Computed values

DFT (r2SCAN) gives Ga3Ag4Cu2Li3 (No. 139) a magnetic moment of 0.00 μB per atom.
DFT (PBE) predicts that CrVMoO7 (P-1) has a theoretical band gap E_g of 1.33 eV.
BEEF-vdW predicts that zavaritskite (bismuth oxyfluoride) (No. 129) (compare: structure) has a formation energy calculated with the BEEF-vdW functional of -1.875 eV/atom, a BEEF-vdW ensemble standard deviation of the formation energy of 0.208 eV/atom, an uncertainty in the energy above the trial's reported lower-energy polymorph of 18 meV/atom and a proportion of the ensemble in which it is energetically favoured over the lower-lying structure from its trial report of 30 %.
hybrid DFT (HSE06) predicts that elpasolite CLYC has a theoretical band gap E_g of 6.36 eV. Experimentally, it has a band gap of 7.5 eV (estimate from optical spectroscopy).
DFT (r2SCAN) gives UO3 (C2/m) a shear modulus of 40 GPa and a Young's modulus (Y) of 103 GPa.
DFT (r2SCAN) gives sodium zinc orthosilicate (Na2ZnSiO4) (No. 7) a crystal density of 3.39 g/cm^3, a decomposition energy (negative if stable) of -19 meV/atom and an energy of cohesion of 4.80 eV/atom. Experiment gives it a density of 3.4 g/cm³ (single crystal).
DFT (r2SCAN) gives HfCu2K2Se4 (No. 12) a reaction energy for release of solid selenium of 0.81 eV per Se atom and a relative mass loss Δm/m_0 for the first Se removal step of 7.5 %.
r2SCAN+rVV10 predicts that rock-salt cesium bromide (No. 225) has a volume of 47.1 Å³/atom.